First-principles data

DFT-PBEsol predicts that reidite (zirconium silicate) (under biaxial strain of -1% in the (100) plane) has a direction-averaged hole mass m<sub>h</sub> (harmonic mean) of 1.371 m₀, a ΔE vs. the undeformed cell of 2.684 meV atom⁻¹ and a mean in-plane stress σ<sub>∥</sub> (positive = tensile) of -4.105 GPa.
DFT-PBEsol gives a sheet of CuTe2Cl (+2.4% biaxial strain in its plane) a mean NN distance of 2.411 Å, a z<sub>max</sub> − z<sub>min</sub> of the atomic positions of 2.654 Å, a shortest center-to-vertex distance in the Te coordination polyhedron of 2.520 Å and a longest Te bond length in the first coordination shell of 2.861 Å.
DFT (r2SCAN) gives NbZrCN (No. 123) (pressurized to 4 GPa) a theoretical bandgap of 0.00 eV.
DFT-PBEsol gives CuAu-ordered Ga<sub>0.5</sub>Al<sub>0.5</sub>N (No. 115) a cell volume per atom of 10.9 Å^3/atom.
DFT (LDA) gives RuVO4 (Cmmm) a heat of formation of -2.11 eV/atom.
Experiment gives Tl2SiSe3 (P-1) a density of 6.49 g/cm³ (triclinic, X-ray density) and a = 6.875, b = 6.866, c = 8.731 Å (X-ray diffraction, on the paper's own axes). DFT-PBEsol gives Tl<sub>2</sub>SiSe<sub>3</sub> (No. 2) a volumetric mass density of 6.640 g cm⁻³, a mean NN distance of 2.542 Å, a cell parameter a of 6.554 Å, a cell parameter along the b axis of 6.569 Å, a lattice constant c of 8.400 Å and an average Si-site bond length (4 nearest neighbors) of 2.297 Å.
PET-OMAD-S+D3(BJ) (machine-learned potential) gives AgAlSSe (R3m) (+3% biaxial strain in the (0001) plane, other dimensions held) (remark: without LO-TO splitting) a highest phonon wavenumber at q = 0 (without LO–TO splitting) of 504 cm^-1.
DFT-PBE gives GeHf<sub>2</sub>O<sub>6</sub> (No. 21) (pressurized to 1 GPa) an average electron effective mass of 0.62 m₀.
MACE-MPA-0 (machine-learned potential) gives ordered Hf<sub>0.6</sub>Zr<sub>0.4</sub>N (No. 166) a cell volume per atom of 11.9 Å^3/atom.
PET-OMat-S (machine-learned potential) gives Fe<sub>4</sub>Co<sub>5</sub>Pt (No. 65) (-0.5% axial strain in the [001] direction) a cell volume per atom of 12.0 Å^3/atom.
DFT-PBEsol gives Ni<sub>2</sub>Si (dinickel silicide) (No. 62) (+1% axial strain in the [001] direction) a DOS near E<sub>F</sub> (about ±0.4 eV) of 0.420 states/eV per atom and a ΔE vs. the undeformed cell of 0.745 meV atom⁻¹.
PET-MAD-S 1.6+D3(BJ) (machine-learned potential) gives ordered HgSe<sub>0.75</sub>S<sub>0.25</sub> (No. 215) (under biaxial strain of -2.4% in the (001) plane) a ΔE vs. the undeformed cell of 3.143 meV atom⁻¹ and a mean in-plane stress σ<sub>∥</sub> (positive = tensile) of -0.726 GPa.
DFT-PBE predicts that ZnO (zinc oxide) (No. 216) (-0.8% axial strain in the [111] direction) has a ΔE vs. the undeformed cell of 0.583 meV atom⁻¹ and a uniaxial normal stress (compression negative) of -1.265 GPa.
DFT-PBEsol gives K2ZnHgBr6 (potassium zinc mercury bromide) (#123) (pressure: 4.5 GPa) a DOS near E<sub>F</sub> (about ±0.2 eV) of 0.054 states/eV per atom.
PBE+D3(BJ) gives VSnSe<sub>4</sub> (No. 164) (under biaxial strain of -2.4% in the (0001) plane) a cell parameter a of 3.561 Å, a lattice constant c of 11.95 Å, a volumetric mass density of 6.146 g cm⁻³, a mean NN distance of 2.594 Å, a shortest center-to-vertex distance in the Se coordination polyhedron of 2.529 Å and a longest Se bond length in the first coordination shell of 2.658 Å.
EAM (force field) gives Ti3MoAl8 (Imm2) (+3% biaxial strain in the (001) plane) a ΔE vs. the undeformed cell of 2.805 meV atom⁻¹ and a mean in-plane stress σ<sub>∥</sub> (positive = tensile) of 0.653 GPa.